Mg₂Ni₃P (space group P6₃/mmc, no. 194) was studied in r2SCAN, where its bulk modulus equals 141 GPa.
Within r2SCAN, LaY5Al6 (space group Immm) is found to have a bulk modulus of 63 GPa.
Within r2SCAN+rVV10, Ga₂SeTe₂ (space group Cc, no. 9) is found to have a bulk modulus of 30 GPa. When Ga2SeTe2 (defect zincblende, periodic 2D vacancy structures, F-43m) is measured, the bulk modulus is 45 GPa (powder, 300 K, high-pressure X-ray diffraction in diamond anvil cell).
Within r2SCAN, C₂HfSe₂Ti₃ (space group P3m1, no. 156) is found to have a bulk modulus of 168 GPa.
Pt₉Sn₂Y (space group P4/mmm, no. 123) was studied in r2SCAN, where its bulk modulus equals 208 GPa.
Within r2SCAN, Fe₄NbTi₃ (space group P4/mmm, no. 123) is found to have a bulk modulus of 111 GPa.
Within r2SCAN+U, ZnMnO2 (space group Pna21) is found to have a bulk modulus of 134 GPa.
Within r2SCAN, HfRh₄Sc₃ (space group R3̄m, no. 166) is found to have a bulk modulus of 159 GPa.
Within r2SCAN, Sc5Ru4In (space group P4/mmm) is found to have a bulk modulus of 123 GPa.
SrLa2Cr2O7 (space group I4/mmm) was studied in r2SCAN+U, where its bulk modulus equals 168 GPa.
Within r2SCAN, As₂Sc₆SeTe₃ (space group C2/m, no. 12) is found to have a bulk modulus of 77 GPa.
Within r2SCAN, B₂BaLaPt₈ (space group P6/mmm, no. 191) is found to have a bulk modulus of 175 GPa.